Computed values

GGA-PBE predicts that a sheet of WMoS4 (-0.75% uniaxial strain along a shortest lattice vector) has a lattice constant a of 3.162 Å, a lattice constant b of 5.528 Å, a mean distance to the nearest neighbour of 2.412 Å, a height between the outermost atoms of 3.139 Å, a shortest distance from Mo to its first shell of neighbours of 2.410 Å and a longest distance from Mo to its first shell of neighbours of 2.423 Å.
GGA-PBE gives TaNbCN [#25] (uniaxial strain ε = -1% along [010]) a lattice constant a of 3.011 Å, a lattice constant b of 5.689 Å, a lattice constant c of 5.215 Å, a density of 11.15 g/cm³, a mean distance to the nearest neighbour of 2.227 Å and a shortest distance from N to its first shell of neighbours of 2.210 Å.
GGA-PBEsol predicts that Ba2Mn2OSe2F2 [I4/mmm] (spins ferromagnetic) has a lattice constant a of 4.234 Å, a lattice constant c of 19.31 Å, a density of 5.721 g/cm³ and a mean distance to the nearest neighbour of 2.484 Å. Experimentally, Ba2Mn2OSe2F2 (I4/mmm) has a = 4.276, c = 19.592 Å (powder, 295 K, X-ray Rietveld refinement).
GGA-PBEsol predicts that Cu (copper) [#225] has a lattice constant a of 3.567 Å, a density of 9.303 g/cm³ and a mean distance to the nearest neighbour of 2.522 Å. Experiment gives Cu (Fm-3m) a = 3.61 Å (fcc, 298 K) and a density of 8.96 g/cm³ (fc cubic, 293 K).
GGA-PBE predicts that ZrNiSi2 [Pmn21] has a lattice constant a of 3.877 Å, a lattice constant b of 5.720 Å, a lattice constant c of 5.228 Å, a density of 5.904 g/cm³, a mean distance to the nearest neighbour of 2.466 Å and a shortest distance from Ni to its first shell of neighbours of 2.365 Å.
r2SCAN+D3(BJ) predicts that ZrTiS3Se [#156] (uniaxial strain ε = +2% along [11-20]) has a lattice constant a of 3.583 Å, a lattice constant c of 11.62 Å, a density of 3.993 g/cm³, a mean distance to the nearest neighbour of 2.510 Å, a shortest distance from S to its first shell of neighbours of 2.448 Å and a longest distance from S to its first shell of neighbours of 2.538 Å.
GGA-PBE gives GaAlAs2 [C222] (+1.5% biaxial strain in the (010) plane) a lattice constant a of 5.836 Å, a lattice constant b of 17.02 Å, a lattice constant c of 5.838 Å, a density of 4.235 g/cm³, a mean distance to the nearest neighbour of 2.500 Å and a shortest distance from As to its first shell of neighbours of 2.496 Å.
PBE+D3(BJ) gives Mg2ZnCl6 [#12] (ε_biax = -2% in the (001) plane) a lattice constant a of 6.097 Å, a lattice constant b of 10.56 Å, a lattice constant c of 6.258 Å, a density of 2.847 g/cm³, a mean distance to the nearest neighbour of 2.463 Å and a shortest distance from Cl to its first shell of neighbours of 2.459 Å.
GGA-PBEsol predicts that CoCu [#10] has a lattice constant a of 4.389 Å, a lattice constant b of 2.445 Å, a lattice constant c of 6.072 Å, a density of 9.364 g/cm³, a mean distance to the nearest neighbour of 2.424 Å and a β of the conventional cell of 90.44 °.
GGA-PBEsol predicts that TiO2 [Fd-3m] has a lattice constant a of 8.344 Å, a density of 1.826 g/cm³ and a mean distance to the nearest neighbour of 1.807 Å. When TiO2 (rutile, P42/mnm) is measured, the density is 4.26 g/cm³ (specific gravity).
r²SCAN gives TiTaW6 [Pmmm] (-0.8% biaxial strain in the (001) plane) a lattice constant a of 3.157 Å, a lattice constant b of 6.299 Å, a lattice constant c of 6.440 Å, a density of 17.27 g/cm³, a mean distance to the nearest neighbour of 2.739 Å and a shortest distance from W to its first shell of neighbours of 2.727 Å.
GGA-PBE gives Sr2AgAuP2 [#187] a lattice constant a of 4.395 Å, a lattice constant c of 8.485 Å, a density of 6.340 g/cm³ and a mean distance to the nearest neighbour of 2.794 Å.
GGA-PBEsol gives Pt3Zn3Sn2 [#25] (ε_biax = -1% in the (010) plane) a lattice constant a of 4.046 Å, a lattice constant b of 5.804 Å, a lattice constant c of 5.686 Å, a density of 12.67 g/cm³, a mean distance to the nearest neighbour of 2.635 Å and a shortest distance from Sn to its first shell of neighbours of 2.755 Å.
rev-vdW-DF2 gives Pb2BiTaO6 [#25] a lattice constant a of 3.941 Å, a lattice constant b of 7.973 Å, a lattice constant c of 5.397 Å, a density of 8.814 g/cm³ and a mean distance to the nearest neighbour of 2.095 Å.
GGA-PBE gives Au2CuSn3 [#36] a lattice constant a of 4.335 Å, a lattice constant b of 22.68 Å, a lattice constant c of 5.452 Å, a density of 10.08 g/cm³, a mean distance to the nearest neighbour of 2.758 Å and a shortest distance from Au to its first shell of neighbours of 2.720 Å.
GGA-PBEsol predicts that Ba3ZrTi2O9 [P4mm] (at 5 GPa) has a lattice constant a of 4.021 Å, a lattice constant c of 11.98 Å, a density of 6.369 g/cm³, a mean distance to the nearest neighbour of 2.135 Å, a shortest distance from O to its first shell of neighbours of 1.896 Å and a longest distance from O to its first shell of neighbours of 2.087 Å.